First-principles data

CuAu-ordered CuInS2 (P-4m2) | GGA-PBEsol (remark: without LO-TO splitting) | top zone-centre optical mode 304 1/cm [observed: CuInS2 (I-42d): highest zone-centre phonon 328 cm⁻¹ (infrared spectroscopy)]
Mg4CuAg2 (R-3m) | GGA-PBEsol (remark: without LO-TO splitting) | top zone-centre optical mode 260 1/cm
Sr2CdBr6 (P-31m, trigonal), pressurized to 1.5 GPa | PET-OMat-S+D3(BJ) (machine-learned potential) (remark: without LO-TO splitting) | top zone-centre optical mode 164 1/cm
L12 Ni3Sn, +1.6% [001] uniaxial strain | HSE (remark: without LO-TO splitting) | top zone-centre optical mode 256 1/cm
SnSi5 (I-4m2, tetragonal) | GFN1-xTB (tight binding) (remark: without LO-TO splitting) | top zone-centre optical mode 454 1/cm
RbCs4AuP2 (R-3m, rhombohedral) | PET-MAD-S 1.6+D3(BJ) (machine-learned potential) (remark: without LO-TO splitting) | top zone-centre optical mode 296 1/cm
Cs2PdS2 (Immm, orthorhombic) | r²SCAN (remark: without LO-TO splitting) | top zone-centre optical mode 310 1/cm
Y4AsBiSb2 (Cmmm), -3.6% biaxial strain in the (001) plane, other dimensions held | GGA-PBEsol (remark: without LO-TO splitting) | top zone-centre optical mode 226 1/cm
ordered Sr0.5Ca0.5Rh2Sn2 (Cmmm, orthorhombic), -1.5% [001] uniaxial strain | GGA-PBEsol (remark: without LO-TO splitting) | top zone-centre optical mode 238 1/cm
rock-salt niobium carbide (Fm-3m, cubic), +0.75% [111] uniaxial strain | BEEF-vdW (remark: without LO-TO splitting) | top zone-centre optical mode 509 1/cm [observed: unstrained NbC (Fm-3m): zone-centre TO phonon 17 THz, or 567 cm⁻¹ (zone-centre optical mode, TO and LO not distinguished)]
AlTi5 (P-6m2, hexagonal), pressurized to 10 GPa | EAM (force field) (remark: without LO-TO splitting) | top zone-centre optical mode 339 1/cm
TaGa2Al3 (P-4m2) | HSE (remark: without LO-TO splitting) | top zone-centre optical mode 325 1/cm
Ni7PdSi4 (I-42m, tetragonal) | r²SCAN (remark: without LO-TO splitting) | top zone-centre optical mode 427 1/cm
Re2CoAl3 (P4/mmm, tetragonal) | HISS (remark: without LO-TO splitting) | top zone-centre optical mode 401 1/cm
Ca3SeC3 (P-6m2, hexagonal), -2.25% [0001] uniaxial strain | WC (remark: without LO-TO splitting) | top zone-centre optical mode 1740 1/cm
Y2S3 (yttrium sulfide) (C2/m, monoclinic), in the Sc2S3 lattice | GGA-PBEsol (remark: without LO-TO splitting) | top zone-centre optical mode 396 1/cm